Calculated properties

Ge2Si3 [C2/m], +2% biaxial strain in the (001) plane | PBEsol | average volume per atom 21.7 Å3/atom
BiSb3Te6 [R3m], -1.2% uniaxial strain along [1-100] | PET-OMat-S+D3(BJ) (machine-learned potential) | average volume per atom 32.3 Å3/atom
CdZnS2 [R3m] | PBE | average volume per atom 22.9 Å3/atom
PbHf3Se8 [Cmmm] | PBEsol | average volume per atom 26.8 Å3/atom
C15 ZrMn2 | PBE | average volume per atom 14.4 Å3/atom
beta-Si3N4 | r2SCAN | average volume per atom 10.4 Å3/atom [experiment: volume = 10.42 Å³/atom (diffraction)]
Ir2PtCoSi4 [Pm] | vdW-DF-C09 | average volume per atom 13.9 Å3/atom
FeNiB2 [Amm2], -1.5% biaxial strain in the (001) plane | PBE | average volume per atom 7.9 Å3/atom
CoNi3Si8 [Pmmm], at 15 GPa | LDA | average volume per atom 11.6 Å3/atom
ordered Hf0.5Zr0.5O2 [P21/c] | PBEsol | average volume per atom 12.6 Å3/atom
VTiTaC3 [I4mm], +0.8% biaxial strain in the (001) plane | PBE | average volume per atom 10.3 Å3/atom
HfGeSiN4 [Cm], +2.4% biaxial strain in the (001) plane | PET-OMAD-S+D3(BJ) (machine-learned potential) | average volume per atom 10.7 Å3/atom
FeBiCl [Pmn21] | SevenNet-0 (machine-learned potential) (remark: doubtful: it relaxed to a cell whose proportions differ from the given one's by over 8%) | average volume per atom 24.0 Å3/atom
Pd | r²SCAN+SOC | average volume per atom 15.0 Å3/atom [experiment: volume = 14.71 Å³/atom (diffraction)]
ScIn2AlN4 [Cm] | PBE | average volume per atom 14.2 Å3/atom
monoclinic InSe [C2/m] | PBE+D3 | average volume per atom 27.1 Å3/atom
InGaNAs [P3m1], +2.4% uniaxial strain along [1-100] | PET-OMat-S (machine-learned potential) | average volume per atom 19.6 Å3/atom
ordered Ge0.5Si0.5C [R3m], at 1 GPa | PET-MAD-S 1.6+D3(BJ) (machine-learned potential) | average volume per atom 15.3 Å3/atom
ordered CdSe0.5Te0.5 [P4/mmm] | LDA | average volume per atom 24.1 Å3/atom
NbN [P-62m] | SevenNet-0 (machine-learned potential) | average volume per atom 11.8 Å3/atom [experiment: NbN (Fm-3m): volume = 10.50 Å³/atom (diffraction)]
WSiC2 [Pm] | SevenNet-l3i5 (machine-learned potential) | average volume per atom 11.7 Å3/atom
CrVS4 [P2/m], -3% biaxial strain in the (001) plane | PBE+D3(BJ) | average volume per atom 15.5 Å3/atom
B1 ZrN | PET-MAD-S 1.6 (machine-learned potential) | average volume per atom 12.2 Å3/atom [experiment: volume = 11.99 Å³/atom (diffraction)]
CsRbCuInCl6 [F-43m] | PET-MAD-S 1.6 (machine-learned potential) | average volume per atom 26.2 Å3/atom
PbBeSSe [R3m] | PBEsol | average volume per atom 24.1 Å3/atom
PtAgCuAl [Pmmm], +0.8% uniaxial strain along [010] | PBEsol | average volume per atom 14.2 Å3/atom
KCNSe [Pbcm] | r2SCAN | average volume per atom 22.6 Å3/atom
ScAlP2 [P3m1] | PBE | average volume per atom 23.6 Å3/atom
LaTaO4 [Cmmm] | PBE | average volume per atom 15.0 Å3/atom [experiment: LaTaO4 (Cmc21): volume = 13.61 Å³/atom (diffraction)]
NbMoS2Se2 [P3m1], +1.6% biaxial strain in the (0001) plane | GFN1-xTB (tight binding) | average volume per atom 18.4 Å3/atom
HfTiVN3 [I4mm], +1.2% biaxial strain in the (001) plane | PET-OMat-S (machine-learned potential) | average volume per atom 10.4 Å3/atom
In4As3P [P-43m], +1.6% biaxial strain in the (001) plane | PET-OMat-S (machine-learned potential) | average volume per atom 29.3 Å3/atom